Task: estimate the r2SCAN result for a NbGa₃(110) slab (I4/mmm).
Answer: γ_surf 1.39 J/m²

Task: estimate the r2SCAN result for Ti8W2Ir (C2/m).
Answer: mass density 8.79 g/cc, energy above the convex hull of competing phases 21 meV/atom, cohesive energy 5.72 eV atom⁻¹ and DOS at E_F 1.02 per eV per atom

Q: What does r2SCANh give for La₇HoAg₈O₁₆ (P1̄)?
A: The volume is 18.9 Å³ per atom.

Q: What does PBEsol give for VTe₄ (P4/mcc) (compare: elements)?
A: The E_g (PBEsol) is 0.00 eV.

Task: estimate the r2SCAN+U result for ZnNi₇Ge₁₂O₃₂ (Cm) (remark: the magnetic order is undecided).
Answer: maximum local magnetic moment 1.69 μB, magnetic polarization J 0.04 T and min(E_non-FM) − E_FM -2 meV per magnetic atom

Q: What does r2SCAN, against HSE06's band edges give for a Ru_B center in zinc-blende BP (F4̄3m)?
A: The donor ionization energy is 0.78 eV, the acceptor level position above E_v is 1.71 eV and the ionization energy of the deepest defect level, measured from the nearer band edge is 0.78 eV.

Q: What does r2SCANh give for Ba16MoTe7O40 (P-1)?
A: The theoretical band gap including spin-orbit coupling is 3.76 eV, the mass density is 6.31 g/cc and the energy above the convex hull of competing phases is 60 meV/atom.

Task: estimate the HSE06 result for CaIn₂O₄ (Fd3̄m).
Answer: theoretical minimum vertical gap between the valence and conduction bands 3.58 eV, theoretical band gap including spin-orbit coupling 3.58 eV, mass density 5.57 g/cc and energy above the convex hull of competing phases -21 meV/atom
As measured, CaIn2O4 (orthorhombic, Pnma) has a band gap of 3.88 eV (powder, diffuse reflectance).

Q: What does HSE06 give for RhPS (P213)?
A: The theoretical bandgap is 2.25 eV.

Task: estimate the r2SCAN result for CaPd₄Sb₂ (P4₂/mnm).
Answer: theoretical bandgap 0.00 eV

Task: estimate the r2SCAN result for the (010) surface of PaFeAl (C2/m) (no spin).
Answer: work function φ 3.97 eV

Task: estimate the r2SCAN result for a Zr₅Sb₃(101̄2) slab (P6₃/mcm).
Answer: work function φ 3.85 eV

Task: estimate the r2SCAN result for ScZr₂Si₂ (P4/mbm).
Answer: modulus of rigidity (G) 90 GPa and Young's modulus 217 GPa

Q: What does r2SCAN give for Sc₃₂CuSb₃₁ (Im3̄m)?
A: The volume is 23.5 Å³ per atom.

Task: estimate the HSE06 result for dolomite-type BaTi(BO₃)₂.
Answer: theoretical minimum vertical gap between the valence and conduction bands 4.36 eV, theoretical band gap including spin-orbit coupling 4.34 eV, mass density 4.16 g/cc and energy above the convex hull of competing phases 1 meV/atom

Task: estimate the r2SCAN result for CsMoN₂ (Pbcm).
Answer: ΔE_f -0.59 eV atom⁻¹